Simulation summary

LaYLu2O6 [Pm] (+1% uniaxial strain along [100]) was studied in GGA-PBE, where its volume equals 14.2 Å³ per atom.
Within WC, zinc sulphate [F-43m, cubic] is found to have a volume of 20.1 Å³ per atom. As measured, ZnSO4 (Pnma) has a volume of 11.55 Å³/atom (diffraction).